Computed values

* rhombohedral Al4C3, selenium incorporated on the carbon sublattice (Se_C) (5-fold site), substituted fraction x = 1/27: PET-OMAD-S (machine-learned potential) substitution energy 0.63 eV
* TlBi2Cl7 in P-1: DD-r²SCANH calculated widest gap near the Fermi level 4.799 eV, calculated gap between filled and empty levels 4.799 eV
* (001) ZrAuAl2 surface in Cmcm, no. 63, 13.4 Å thin film: r²SCAN+SOC work function 4.28 eV
* Nb5Si4 in P6_3/mcm, no. 193, arsenic incorporated on the silicon sublattice (As_Si) (8-fold site), substituted fraction x = 1/16: PET-OMat-S (machine-learned potential) substitution energy 0.57 eV
* (010) AgCu5 surface in Cmmm, no. 65, 10.9 Å thin film: r²SCAN+SOC (remark: doubtful: it includes the strain energy of another functional's geometry) surface energy 1.79 J/m2
* (001) Sr2Ag surface in C2/m, no. 12, 15.0 Å thin film: BEEF-vdW density of states within about 0.2 eV of the Fermi level 0.827 states/eV per atom
* Hf2ZrTaS8 in C2/m, no. 12, free-standing 2D crystal, 1L: r²SCAN+D3(BJ)-ATM density of states within about 0.2 eV of the Fermi level 0.397 states/eV per atom
* Na5GaGe2 in P2_1/m, no. 11, neutral gallium antisite on the sodium site (Ga_Na) (12-fold site), vs. pure elements, 32 atoms/cell: DFT-LDA (remark: doubtful: it includes the strain energy of another functional's geometry) formation energy 0.85 eV
* TaTi5In2 in I4/mmm, no. 139: SG4 density of states within about 0.4 eV of the Fermi level 1.296 states/eV per atom, energy of mixing from Ti3In and Ta3In in the P4/mmm structure -48.31 meV/atom
* InAu2Bi in Pmmn, no. 59, neutral indium vacancy (V_In), vs. pure elements, 32 atoms/cell: HSE (remark: doubtful: it includes the strain energy of another functional's geometry) formation energy 1.54 eV
* TlZnCl3 in C2/m, (001) surface, 19.4 Å film: HSE12 (remark: doubtful: the cell may not be fully relaxed) ionization energy 8.04 eV
* Sc3BSn in Pm-3m, no. 221, carbon incorporated on the boron sublattice (C_B), doped with 12.5% carbon: HSE calculated gap between filled and empty levels 0.000 eV
* purple plague (AuAl<sub>2</sub>), Bi substituting for Al, 1 of 32 replaced: r²SCAN lattice constant a 6.047 Å, mean distance from the doped site to its 4 nearest neighbours 2.792 Å, change in volume per atom 1.831 %
* CaFe2SiP in I4mm, (100) surface, 3.9 Å film: HSE (remark: doubtful) calculated band gap 0.46 eV
* Au4Al3 in I4/mmm, no. 139: r²SCAN formation energy -0.36 eV/atom
* (010) ordered Mg0.2Zn0.8O surface in Immm, no. 71, 4.3 Å thin film: TASK electron affinity 2.08 eV; vs experiment: Mg0.2Zn0.8O (P63mc): electron affinity 3.7 eV (film, UPS and UV-vis Tauc gap)
* (0001) CoPd surface in R-3m, no. 166, 8.4 Å thin film: GGA-PBEsol mean distance to the nearest neighbour 2.498 Å, distance between the film's outermost nuclei 6.068 Å, shortest distance between two atoms 2.395 Å
* InSbTe3 in Pnma: r²SCAN+D3(BJ) volume 35.0 Å³/atom
* PtAg3 in Pm-3m, (311) surface, 6.0 Å film: optB88-vdW density of states within about 0.2 eV of the Fermi level 0.298 states/eV per atom
* Hf2NbVN4 in Cm, no. 8, neutral nitrogen vacancy (Vac_N) (next to 4 Hf, 1 Nb and 1 V), 32 atoms/cell: GGA-PBEsol density of states within about 0.4 eV of the Fermi level 0.347 states/eV per atom
* Mg4Rh2AuCu in R-3m, no. 166: r²SCAN density of states within about 0.4 eV of the Fermi level 0.358 states/eV per atom
* SrSnO3 in R-3c, (11-20) surface, 11.5 Å film: HSE mean distance to the nearest neighbour 2.102 Å, distance between the film's outermost nuclei 10.69 Å, shortest distance between two atoms 1.940 Å
* Mg2HgZn2Se5 in R3m, (11-20) surface, 6.2 Å film: PET-OMat-S (machine-learned potential) surface energy 0.32 J/m2
* MgC2 in P4_2/mnm, no. 136, cobalt incorporated on the magnesium sublattice (Co_Mg), substituted fraction x = 1/16: HSE calculated widest gap near the Fermi level 3.498 eV, calculated gap between filled and empty levels 3.498 eV, net spin moment of the cell 1 μB, largest spin moment on one atom 1.014 μB
* Y2Ni3B6 in Cmmm, (010) surface, 4.3 Å film: r²SCAN density of states within about 0.2 eV of the Fermi level 0.571 states/eV per atom
* HfTaNbC3 in P3m1, no. 156: optPBE-vdW density of states within about 0.4 eV of the Fermi level 0.413 states/eV per atom
* (010) AcLaS4 surface in Cm, no. 8, 12.9 Å thin film: SCAN electron affinity 2.64 eV
* A15 W, substitutional aluminum (Al_W) (12-fold site), substituted fraction x = 1/32: r²SCAN lattice constant a 5.045 Å, mean distance from the doped site to its 12 nearest neighbours 2.806 Å, change in volume per atom -0.489 %
* Ta5Si3 in Fmmm, no. 69, palladium incorporated on the silicon sublattice (Pd_Si) (9-fold site), substituted fraction x = 1/12: HISS density of states within about 0.4 eV of the Fermi level 0.214 states/eV per atom
* BeCdSe2 in Pmc21, As substituting for Se (site 1 of 2), 1 in 16: GGA-PBEsol calculated widest gap near the Fermi level 1.410 eV, calculated gap between filled and empty levels 0.000 eV
* (10-10) Ti3Al surface in P6_3/mmc, no. 194, 19.7 Å thin film: DFT-LDA work function 3.41 eV
* CaRh2Al2 in P4/mbm: PET-MAD-S 1.6 (machine-learned potential) volume 16.1 Å³/atom